1. TiNiAl3 in #156: EAM (force field) (remark: without LO-TO splitting) ω_max(Γ) 292 1/cm
2. BaBi2 in #63: DFT-PBEsol (remark: without LO-TO splitting) ω_max(Γ) 116 1/cm
3. SbAlBr6 in C2/m: r²SCAN+rVV10 (remark: doubtful) m_h* (harmonic average over directions) 2.222 m₀
4. Ge6SiC in #156: DFT-HSE06 (remark: doubtful: it includes the strain energy of another functional's geometry) formation energy per atom 0.36 eV per atom
5. LaPt3 in #221: rSCAN V/N 18.7 A^3/atom; vs observed: volume = 16.91 Å³/atom (diffraction)
6. Li2C2N2SeS in #1, P1 configuration, 56% heteroatomic pairs: DFT-HSE06 volumetric mass density 1.654 g/cm^3, ⟨d_NN⟩ 1.494 Å, lattice parameter a 7.407 Å, b 8.587 Å, unit-cell edge length c 8.659 Å
7. In3Al4P4As3 in #160, at a pressure of 3 GPa: AK13 theoretical energy band gap 1.77 eV
8. NiCu3Al in I4mm, at 7.5 GPa: DFT-r2SCAN density of states within about 0.2 eV of the Fermi energy 0.403 states/eV per atom
9. TiRu7 in #225: optB86b-vdW (remark: doubtful: it includes the strain energy of another functional's geometry) formation energy per atom -0.07 eV per atom
10. RuGe2 in #12: DFT-r2SCAN density of states within about 0.2 eV of the Fermi energy 0.183 states/eV per atom
11. CaIrAl4Si2 in #123, [100]–[001] shear strain: +2.4%: DFT-HSE06 theoretical energy band gap 0.00 eV
12. K4CuP2 in R-3m: DFT-PBEsol formation energy per atom -0.25 eV per atom
13. CoPtPd2 in #47: DFT-r2SCAN (remark: without LO-TO splitting) ω_max(Γ) 226 1/cm
14. cesium hexafluoromanganate(IV) (Cs2MnF6) in #164, under biaxial strain of +2% in the (0001) plane: DFT-PBEsol V/N 18.0 A^3/atom
15. BeZnGe2N4 in Ama2: DFT-PBEsol (remark: doubtful: it relaxed to a cell whose proportions differ from the given one's by over 8%) energy per atom referenced to the I-4 atomic arrangement 65.04 meV atom⁻¹
16. Ga3BN2P2 in #156: vdW-DF2 theoretical energy band gap 0.00 eV
17. PtSn4-type IrSn4, -2% uniaxial strain parallel to [001]: PET-OMat-S (machine-learned potential) strain energy per atom 2.106 meV atom⁻¹, axial stress under uniaxial loading (tensile positive) -1.378 GPa
18. La2FeRu2Ni in #12: DFT-PBEsol formation energy per atom -0.14 eV per atom
19. Sc2GeTe in #194: DFT-r2SCAN density of states within about 0.4 eV of the Fermi energy 0.202 states/eV per atom
20. AuPd2In2 in #107: PET-OMat-S (machine-learned potential) V/N 19.1 A^3/atom
21. pyrochlore-type lanthanum zirconate, under biaxial strain of +2% in the (001) plane: DFT (LDA) m_h* (harmonic average over directions) 0.796 m₀
22. bct tin in #139: AM05 bulk modulus B 56 GPa; vs observed: bulk modulus = 56.65 GPa (body-centered tetragonal, high-pressure phase, extrapolated to zero pressure, diamond anvil XRD)
23. Sc2NiGa2 in #38: DFT-r2SCAN theoretical energy band gap 0.00 eV
24. WCrO6 in #129, constrained to the WMoO6 lattice: DFT-r2SCAN ⟨d_NN⟩ 1.779 Å, mean distance between the chromium site and the 5 closest atoms 1.833 Å